{"formula": "silver rhenium oxide AgReO4", "sg": "I4_1/a, #88", "case": "(001)-oriented surface, 5.7 Å thick layer", "xc": "DFT-PBEsol", "electron affinity χ [eV]": 5.12}
{"formula": "BN", "sg": "P-6m2, #187", "case": "2D slab, layer count 3", "xc": "DFT (LDA)", "electron affinity χ [eV]": 1.76, "lab value": "BN (cubic, F-43m): electron affinity -0.3 eV"}
{"formula": "PdNiGeSi(001) surface", "sg": "P2_1, #4", "case": "11.1 Å thick layer", "xc": "DFT-r2SCAN", "average nearest-neighbor distance ⟨dNN⟩ [Å]": 2.369, "separation of the film's two opposite outermost atomic planes [Å]": 9.877, "closest atom–atom distance [Å]": 2.315}
{"formula": "lithium carbide LiC", "sg": "Immm, #71", "xc": "r2SCAN+D3(BJ)", "computed electronic band gap [eV]": 3.75}
{"formula": "L21 Ru2FeSn", "xc": "DFT-PBEsol", "lattice parameter along the a axis [Å]": 6.148, "volumetric mass density [g/cm^3]": 10.77, "average nearest-neighbor distance ⟨dNN⟩ [Å]": 2.662, "closest atom–atom distance [Å]": 2.662, "lab value": "a = 6.202 Å (diffraction)"}
{"formula": "antiferrodistortive SrTiO3", "xc": "DFT-r2SCAN", "computed electronic band gap [eV]": 2.40, "lab value": "band gap 3.22 eV (perovskite, single crystal, 8 K, photoluminescence)"}
{"formula": "NiPS3", "sg": "C2/m, #12", "case": "neutral sulfur on the nickel site, 30-atom simulation cell", "xc": "PBE+D3(BJ)", "average nearest-neighbor outward relaxation at the defect site [Å]": 0.193, "maximum host-atom displacement [Å]": 0.563}
{"formula": "NbSiC2", "sg": "P6_3mc, #186", "xc": "DFT-PBE", "average DOS within approximately ±0.2 eV of the Fermi level [states/eV per atom]": 0.417}
{"formula": "tantalum niobium nitride TaNbN2", "sg": "P-3m1, #164", "case": "(10-10)-oriented surface, 10.1 Å thick layer", "xc": "DFT-PBE", "average nearest-neighbor distance ⟨dNN⟩ [Å]": 2.105, "separation of the film's two opposite outermost atomic planes [Å]": 8.574, "closest atom–atom distance [Å]": 1.983}
{"formula": "1T-SnSe2", "case": "2D slab, layer count 5", "xc": "DFT-r2SCAN", "computed lowest direct bandgap [eV]": 1.116, "lab value": "bulk SnSe2 (P-3m1): smallest direct gap 1.62 eV (optical measurement)"}
{"formula": "Si4GeC3", "sg": "P-43m", "case": "neutral Ge vacancy, 32-atom cell", "xc": "DFT-PBE", "average nearest-neighbor outward relaxation at the defect site [Å]": -0.117, "maximum host-atom displacement [Å]": 0.117}
{"formula": "rutile (TiO2)", "case": "(100)-oriented surface, 11.6 Å thick layer", "xc": "DFT (LDA)", "computed lowest direct bandgap [eV]": 1.981, "lab value": "bulk TiO2 (rutile, P42/mnm): smallest direct gap 3.2 eV"}
{"formula": "NbWTe4", "sg": "Cm", "case": "sheet, 2 layers", "xc": "rVV10", "average DOS within approximately ±0.2 eV of the Fermi level [states/eV per atom]": 0.562}
{"formula": "Si2CGe", "sg": "R3m", "xc": "DFT-PBE", "lattice parameter along the a axis [Å]": 3.557, "lattice constant c [Å]": 17.74, "volumetric mass density [g/cm^3]": 3.609, "average nearest-neighbor distance ⟨dNN⟩ [Å]": 2.057, "mean nearest-neighbour (NN) distance of germanium for a coordination number of 3 [Å]": 2.148}
{"formula": "InAlAsSb", "sg": "R3m, #160", "xc": "optB88-vdW", "remark": "doubtful: it includes the strain energy of another functional's geometry", "formation energy per atom [eV per atom]": -0.21}
{"formula": "PdTeSe(010) surface", "sg": "C2/m, #12", "case": "7.9 Å thick layer", "xc": "DFT-PBE", "average nearest-neighbor distance ⟨dNN⟩ [Å]": 2.538, "separation of the film's two opposite outermost atomic planes [Å]": 5.536, "closest atom–atom distance [Å]": 2.455}
{"formula": "magnesium zinc oxide MgZn3O4", "sg": "I-42m, #121", "case": "gallium replacing zinc (site 2 of 2), on 1 of 12 sublattice sites", "xc": "DFT-PBE", "lattice parameter along the a axis [Å]": 4.633, "lattice constant c [Å]": 9.256, "mean dopant-site bond length (CN = 4) [Å]": 1.916, "atomic volume change ΔΩ/Ω0 [%]": 0.719}
{"formula": "Si3GeO8", "sg": "C2, #5", "xc": "MACE-MPA-0 (machine-learned potential)", "SiO2–GeO2 mixing energy (P41212 endmembers as reference) [meV/atom]": 3.986}
{"formula": "YBi2SbS6", "sg": "Cm, #8", "xc": "PET-OMAD-S+D3(BJ) (machine-learned potential)", "mean atomic volume [Å³ per atom]": 23.6}
{"formula": "ZrTaC2", "sg": "R-3m", "xc": "DFT-PBEsol", "lattice parameter along the a axis [Å]": 3.211, "lattice constant c [Å]": 15.81}
{"formula": "SnSi4C3Ge2", "sg": "R3m, #160", "xc": "SevenNet-0 (machine-learned potential)", "mean atomic volume [Å³ per atom]": 15.4}
{"formula": "HfZrO4", "sg": "Pmmn", "case": "(100) surface, 7.2 Å film", "xc": "DFT-PBE", "computed electronic band gap [eV]": 3.63}
{"formula": "cristobalite SiO2(100) surface", "sg": "P4_12_12, #92", "case": "5.0 Å thick layer", "xc": "SevenNet-0 (machine-learned potential)", "surface energy per unit area [J/m2]": 0.64, "lab value": "SiO2 (phase not stated): mean surface energy 0.307 J/m² (silica)"}
{"formula": "sodium titanium oxide NaTiO2", "sg": "R3m, #160", "case": "neutral oxygen vacancy (3-fold site), 28-atom simulation cell", "xc": "DFT-r2SCAN", "average DOS within approximately ±0.4 eV of the Fermi level [states/eV per atom]": 0.455}